Calculated properties

zinc metasilicate in Ibam was studied in SevenNet-0 (machine-learned potential), where its volume equals 14.4 A^3/atom. Experiment gives ZnSiO3 (C2/c) a volume of 11.05 Å³/atom (diffraction). a Ga3As2Sb(010) slab in Cc (3.6 Å thick) was studied in DFT-PBEsol, where its E_vac − E_CBM equals 3.67 eV. A neutral V_Zn center (site 3 of 3) in 6H-zinc sulfide in P6_3mc (36-site supercell, μ_S at the S-rich limit) was studied in MACE-MPA-0 (machine-learned potential), where its ΔE_f equals 2.32 eV. a LiBeP(100) slab in P4/nmm (9.0 Å thick) was studied in PBE+D3(BJ), where its theoretical E_gap equals 1.33 eV. NbW3Se2S2Te4 in Pm was studied in r2SCAN+rVV10 (remark: doubtful), where its DOS within ~0.4 eV of E_F equals 0.296 states/eV per atom. Within DFT (r2SCAN), the (111) surface of vacancy-ordered double perovskite Cs2TeCl6 in Fm-3m (12.1 Å film) is found to have a VBM depth below vacuum of 6.24 eV. Within WC, a (11-20) film of CsBiF6 (about 8 Å thick) is found to have a VBM depth below vacuum of 9.30 eV. Within DFT-PBEsol, the (010) surface of CoNi2Al3 in P21/m (6.0 Å film) is found to have a work function Φ of 4.91 eV. Ta2PdS6 in C2/m was studied in PBE+D3(BJ), where its avg. interlayer spacing equals 5.692 Å. an In5P4Sb(100) slab in I-4m2 (6.4 Å thick) was studied in DFT-PBEsol (remark: doubtful), where its work function Φ equals 4.65 eV. A neutral Bi vacancy in Bi2O2Se in I4/mmm (25-atom cell) was studied in optB86b-vdW (remark: doubtful: the moment doesn't fit the electron count, so bands are partly filled on this k-mesh), where its theoretical max. energy gap near E_F equals 1.013 eV and its theoretical energy gap between occupied and unoccupied states equals 0.000 eV. Within r2SCAN+rVV10, a B2 ScAg(110) slab in Pm-3m (9.6 Å thick) is found to have a DOS within ~0.2 eV of E_F of 0.935 states/eV per atom. Within SevenNet-l3i5 (machine-learned potential), InAlO3 in R3c is found to have a volume of 10.6 A^3/atom. Within DFT-PBEsol, the (001) surface of GeSiO4 in P21 (21.1 Å film) is found to have an E_vac − E_CBM of 5.42 eV. A Cl_Se center (site 1 of 4) in MoSeTe in Pm (1/8 substitution) was studied in DFT (LDA) (remark: doubtful: it includes the strain energy of another functional's geometry), where its ΔE_sub equals -0.72 eV. cubic aluminum arsenide was studied in DFT-PBE, where its maximum phonon frequency at Γ (simulation cell) equals 378.6 cm⁻¹. LaY3Ta2Nb2O16 in C2 was studied in MACE-MPA-0 (machine-learned potential), where its B_0 equals 134 GPa. Within DFT (LDA), a CaF2-type cobalt disilicide(111) slab (9.2 Å thick) is found to have an E_surf of 1.84 J m⁻². Within r2SCAN+D3(BJ), BiAsF10 in P4/m (remark: doubtful: it includes the strain energy of another functional's geometry) is found to have an E_form of -2.02 eV per atom. Within PET-MAD-S 1.6 (machine-learned potential), a neutral Mo_Zr center (site 1 of 2) in Zr4MoC5 in R-3m (30 atoms per supercell, pure elements as reference) is found to have a ΔE_f of 2.09 eV. A neutral V_Au center in AuCu2Sn in Amm2 (32-atom supercell) was studied in DFT-PBE, where its average displacement of first-nearest-neighbor atoms away from the defect site equals -0.100 Å and its maximum atomic displacement in the host lattice equals 0.370 Å. Within DFT (LDA), a Ge_As center (site 4 of 4) in GaAl4As4Sb in Cm (1/12 substitution) (remark: doubtful: it includes the strain energy of another functional's geometry) is found to have a ΔE_sub of 1.49 eV. Hg7SeSTe5 in Cm was studied in DFT (r2SCAN), where its energy relative to the composition-weighted average of Hg7S2Te5 and Hg7Se2Te5 in their Cm forms equals 0.066 meV/atom. a Na2Au3(100) slab in Immm (4.8 Å thick) was studied in DFT-PBE, where its work function Φ equals 4.46 eV. Within DFT (r2SCAN), WZ indium phosphide is found to have a volume of 25.7 A^3/atom. Experiment gives InP (F-43m) a volume of 25.03 Å³/atom (diffraction). Within vdW-DF-cx, a C_N center in AlBN2 in P-4m2 (1/16 substitution) is found to have a total spin magnetic moment of the cell of 0.999 μ_B and a max. atomic spin moment m_s of 0.327 μ_B. A neutral Sn vacancy (4-fold site) in Sn2Ge3SiN8 in Cm (28-atom cell) was studied in optB88-vdW, where its total spin magnetic moment of the cell equals 3.984 μ_B and its max. atomic spin moment m_s equals 0.574 μ_B. Within DFT-PBE, TiVSi4 in Amm2 is found to have a volume of 13.8 A^3/atom. A neutral Pt_Ni center in PtNiTe2 in P-3m1 (36 atoms per supercell, pure elements as reference) was studied in DFT-PBE (remark: doubtful), where its ΔE_f equals 0.12 eV. Within PET-OMAD-S (machine-learned potential), Ge2Sn in P-3m1 is found to have an E_form of 0.04 eV per atom. Within EAM (force field), FePt2Ni in P4/mmm is found to have a volume of 12.7 A^3/atom. Within DFT (r2SCAN), CaMgHf2P4 in P4/mmm (remark: doubtful) is found to have a DOS within ~0.4 eV of E_F of 0.199 states/eV per atom.